First-principles data

1. Ti2NiMnO6 (R3), +3.38% shear strain between [11-20] and [0001]: GGA-PBE largest spin moment on one atom 4.222 μB, energy relative to the unstrained cell 2.230 meV/atom, shear stress 2.025 GPa
2. NbTaAsP (Imm2), +0.75% biaxial strain in the (001) plane: GGA-PBE (remark: doubtful: the average over energy may be far from the value at the Fermi level itself, and can even change the other way) density of states within about 0.2 eV of the Fermi level 0.173 states/eV per atom
3. Al2PtRh (C2/m): GGA-PBEsol density 10.26 g/cm³, mean distance to the nearest neighbour 2.579 Å, lattice constant a 8.120 Å, lattice constant b 2.892 Å, lattice constant c 4.959 Å, β of the conventional cell 101.9 °
4. ReSSe (P3m1): PBE+D3(BJ) volume 17.8 Å³ per atom
5. Ga3AsSb2 (I-4m2), +1.2% uniaxial strain along [001]: r2SCAN meta-GGA (remark: without LO-TO splitting) highest zone-center phonon frequency 243 cm⁻¹
6. Fe2GeO (Cmmm): SCAN density of states within about 0.2 eV of the Fermi level 0.466 states/eV per atom, mean Fermi velocity 3.508 10⁵ m/s, spin polarisation near the Fermi level -37.09 %, largest spin moment on one atom 2.871 μB
7. VHfN2 (P-6m2), +2.4% biaxial strain in the (0001) plane, other dimensions held: GGA-PBEsol lowest optical phonon at the zone centre (negative if imaginary) 135.1 cm⁻¹
8. AlBAs2 (R3m), +3.6% uniaxial strain along [1-100]: GGA-PBE volume 19.1 Å³ per atom
9. BN (P-6m2), +2.25% shear strain between [1-100] and [0001]: DFT-LDA energy relative to the unstrained cell 0.090 meV/atom, shear stress 0.140 GPa
10. ordered Sc0.5Ga0.5N (R-3m), +1% biaxial strain in the (0001) plane: GGA-PBEsol lowest optical phonon at the zone centre (negative if imaginary) 131.8 cm⁻¹, mean electronic relative permittivity 9.077
11. Sc2InGaN4 (Pmm2): GGA-PBEsol volume 11.2 Å³ per atom
12. Mo3Ti (Cmmm): GGA-PBE Poisson's ratio (Hill average) 0.319, longitudinal speed of sound in a polycrystal 6.136 km/s, transverse speed of sound in a polycrystal 3.167 km/s, elastic Debye temperature 419.9 K
13. AlGa2P3 (P3m1), +2% uniaxial strain along [0001]: DFT-LDA volume 20.3 Å³ per atom
14. TaFeSr2O6 (P4/mmm), +2.25% shear strain between [100] and [001]: GGA-PBEsol mean distance to the nearest neighbour 2.090 Å, shortest distance from Ta to its first shell of neighbours 1.960 Å, longest distance from Ta to its first shell of neighbours 1.962 Å
15. In4Al2P3Sb2As (Cm), on the lattice of In4Ga2P3Sb2As: GGA-PBEsol computed band gap 0.19 eV
16. Lu2YF9 (P-3m1), +2% uniaxial strain along [11-20]: GGA-PBEsol computed smallest direct gap 6.875 eV
17. MnS (R-3m), -2.4% biaxial strain in the (0001) plane: DFT-LDA largest spin moment on one atom 4.313 μB [expt.: unstrained MnS (Fm-3m): ordered moment = 4.54 μB (for Mn, at 4.2 K, by neutron diffraction)]
18. Mg2NCl (R-3m), +4.5% shear strain between [11-20] and [1-100]: PET-OMAD-S (machine-learned potential) energy relative to the unstrained cell 7.377 meV/atom, shear stress 3.811 GPa
19. ordered NbAs0.25P0.75 (C2), +2.4% biaxial strain in the (001) plane: r2SCAN meta-GGA longest distance from Nb to its first shell of neighbours 2.645 Å, strain normal to the (001) plane -1.003 %
20. Ga4SbP3As2 (Cm), +2% biaxial strain in the (001) plane: SevenNet-0 (machine-learned potential) (remark: doubtful: it relaxed to a cell whose proportions differ from the given one's by over 8%) energy relative to the unstrained cell 4.710 meV/atom, mean in-plane stress, positive in tension 1.619 GPa
21. rock-salt CaTe (Fm-3m): HSE06@PBE computed band gap 2.49 eV [expt.: optical gap = 4.1 eV]
22. Sr2MnVO6 (Fm-3m): GGA-PBEsol (remark: doubtful) volume 10.9 Å³ per atom
23. Sb2Te3 (R-3m): PET-MAD-S 1.6+D3(BJ) (machine-learned potential) lowest optical phonon at the zone centre (negative if imaginary) 51.85 cm⁻¹
24. Hf5Ge3 (P63/mcm): GGA-PBEsol density 12.35 g/cm³, mean distance to the nearest neighbour 2.723 Å, lattice constant a 7.918 Å, lattice constant c 5.501 Å, mean distance from the Hf site to its first shell of neighbours 3.089 Å [expt.: a = 7.941, c = 5.542 Å (D8_8)]
25. Sc2GeSiO7 (Cm), on the lattice of In2GeSiO7: PBEsol0 computed smallest direct gap 6.946 eV
26. Sc3NTe3 (P-62m): PET-OMat-S (machine-learned potential) volume 24.6 Å³ per atom
27. PF4Br (P4/nmm), on the lattice of PF4I: GGA-PBE (remark: doubtful) hole mass (harmonic mean over directions) 4.445 m_e
28. Ba2PtAuAs2 (P-6m2), -0.75% biaxial strain in the (11-20) plane: GGA-PBE density of states within about 0.2 eV of the Fermi level 0.362 states/eV per atom, energy relative to the unstrained cell 0.922 meV/atom, mean in-plane stress, positive in tension -0.724 GPa
29. LiNiLa2Sb4 (P-4m2), +1% biaxial strain in the (100) plane: revPBE density of states within about 0.2 eV of the Fermi level 0.433 states/eV per atom
30. K3As (Fm-3m): GGA-PBEsol computed band gap 0.63 eV
31. ordered Cd0.5Zn0.5Se (P3m1): r2SCAN+SOC (remark: doubtful: it includes the strain energy of another functional's geometry) formation energy -0.77 eV per atom
32. ordered Mg0.5Zn0.5Se (Pmn21): DFT-LDA (remark: doubtful: it includes the strain energy of another functional's geometry) formation energy -0.93 eV per atom